First-principles data

Task: estimate the r2SCAN meta-GGA result for Pd3S [Cmcm] (-1.5% uniaxial strain along [100]).
Answer: calculated electronic band gap 0.00 eV

Task: estimate the evGW@r2SCAN result for AuCl3 [P21/c] (-1% biaxial strain in the (001) plane).
Answer: calculated electronic band gap 4.40 eV

Q: What does HSE06 hybrid DFT give for trigonal ordered HgS$_{0.125}$Se$_{0.875}$ [P3m1, No. 156]?
A: The calculated electronic band gap is 0.00 eV.

Task: estimate the HSE06 hybrid DFT result for tetragonal BaHMgP [P4/nmm, No. 129] (lattice fixed to that of BaMgAsH).
Answer: calculated electronic band gap 2.23 eV

Q: What does GGA-PBEsol give for hexagonal CInLi [P6$_3$/mmc, No. 194]?
A: The calculated electronic band gap is 0.29 eV.

Task: estimate the r2SCAN meta-GGA result for Y12InSn3 [P4/mmm].
Answer: calculated electronic band gap 0.00 eV

Task: estimate the HSE06 hybrid DFT result for tetragonal LaNi$_2$S$_4$ [I4$_1$/a, No. 88] (alternating spin-up and spin-down (110) planes) (remark: doubtful).
Answer: calculated electronic band gap 0.98 eV

Task: estimate the HSE06 hybrid DFT result for cubic FeGeReRh [F-43m, No. 216].
Answer: calculated electronic band gap 0.00 eV

Q: What does HSE06 hybrid DFT give for WPd4 [R-3m]?
A: The calculated electronic band gap is 0.00 eV.

Task: estimate the r2SCAN meta-GGA result for tetragonal HfO$_4$Pb$_2$ [I4/mmm, No. 139].
Answer: calculated electronic band gap 2.22 eV

Task: estimate the r2SCAN meta-GGA result for InAl5P3Sb3 [P3m1] (+0.8% biaxial strain in the (0001) plane) (remark: doubtful: the gap is so narrow that the bands may be crossed or inverted).
Answer: calculated electronic band gap 0.08 eV

Q: What does HSE06 hybrid DFT give for monoclinic B$_3$InNP$_3$ [Pm, No. 6] (9 GPa)?
A: The calculated electronic band gap is 0.00 eV.

Task: estimate the HSE06 hybrid DFT result for trigonal As$_2$Au$_2$BaPb [P-3m1, No. 164] (-0.8% (11-20) biaxial strain).
Answer: calculated electronic band gap 0.00 eV

Q: What does DFT-LDA give for tetragonal MoPdTaTi [P4mm, No. 99]?
A: The calculated electronic band gap is 0.00 eV.

Task: estimate the GGA-PBEsol result for Hf3Zr2C4N [R3m].
Answer: calculated electronic band gap 0.00 eV

When unstrained Gd2Sn2O7 (Fd-3m) is measured, the band gap is 4.9 eV (experimental value quoted from Pei et al.).
Q: What does r2SCAN meta-GGA give for Gd2Sn2O7 [Fd-3m] (+5.4% shear strain between [110] and [001])?
A: The calculated electronic band gap is 3.47 eV.

Q: What does r2SCAN meta-GGA give for Hf2TaCo9 [R-3m] (+2.25% biaxial strain in the (0001) plane)?
A: The calculated electronic band gap is 0.00 eV.

Task: estimate the vdW-DF3-opt1 result for V3Mo3Si2 [R32].
Answer: calculated electronic band gap 0.00 eV

Q: What does rVV10 give for monoclinic ordered Sn$_{0.2}$Ge$_{0.8}$Se [C2/m, No. 12]?
A: The calculated electronic band gap is 0.00 eV.

Task: estimate the LAK result for B11 AgTi [P4/nmm, No. 129] (under uniaxial strain of -0.8% in the [110] direction).
Answer: calculated electronic band gap 0.00 eV

Task: estimate the HSE06 hybrid DFT result for cubic Fe$_5$Hf [F-43m, No. 216] (+2% (001) biaxial strain).
Answer: calculated electronic band gap 0.00 eV

Task: estimate the HSE06 hybrid DFT result for orthorhombic ordered InSbSe$_{1.5}$Te$_{1.5}$ [Imm2, No. 44].
Answer: calculated electronic band gap 0.00 eV

Experimentally, Ga2Se4Zn (phase not stated) has a band gap of 2.2 eV (298 K, approximate).
Q: What does r2SCAN0 give for cubic Ga$_2$Se$_4$Zn [Fd-3m, No. 227]?
A: The calculated electronic band gap is 2.38 eV.

Task: estimate the r2SCAN+SOC result for tetragonal WZr$_8$ [I4/mmm, No. 139] (+1% (001) biaxial strain).
Answer: calculated electronic band gap 0.00 eV

Q: What does r2SCAN meta-GGA give for orthorhombic GaRhTa [Pnma, No. 62]?
A: The calculated electronic band gap is 0.00 eV.

Task: estimate the HSE06 hybrid DFT result for tetragonal Al$_4$FeGa$_2$Sc$_2$ [I4/mmm, No. 139] (lattice fixed to that of Sc$_2$FeAl$_4$Si$_2$).
Answer: calculated electronic band gap 0.00 eV

Q: What does WC give for tetragonal SrTe$_3$ [P-42$_1$m, No. 113] (1 GPa)?
A: The calculated electronic band gap is 0.53 eV.

Task: estimate the r2SCANh result for orthorhombic ordered Mg$_{0.6}$Zn$_{0.4}$Se$_{0.4}$Te$_{0.6}$ [Imm2, No. 44].
Answer: calculated electronic band gap 2.77 eV

Q: What does DFT-LDA give for InAl3AsSb3 [R3m]?
A: The calculated electronic band gap is 0.43 eV.

Task: estimate the r2SCAN meta-GGA result for tetragonal CuGa$_2$Sc$_4$Zn [P4/mmm, No. 123].
Answer: calculated electronic band gap 0.00 eV

Q: What does HSE06+D3(BJ) give for triclinic C$_{16}$H$_4$F$_6$P$_2$O$_2$ [P-1, No. 2]?
A: The calculated electronic band gap is 2.15 eV.

Task: estimate the DFT-LDA result for tetragonal F$_5$Ta [P4/n, No. 85].
Answer: calculated electronic band gap 5.30 eV